Calculations on hexagonal B1 F15 O3 Te3 (P6_3/m, No. 176) with r2SCAN+rVV10 yield a formation energy of -2.15 eV per atom.
Calculations on trigonal Ni1 Np1 O6 Pd1 (P-31c, No. 163) with r2SCAN+U yield a magnetic moment of 0.33 μB per atom.
Calculations on Sn3(PO4)F3 (R3) with r²SCAN yield a volume of 17.4 Å³ per atom. As measured, it has a volume of 17.34 Å³/atom (diffraction).
Calculations on trigonal Ga3 Pt2 (P-3m1, No. 164) with r²SCAN yield a states at the Fermi level of 0.25 per eV per atom.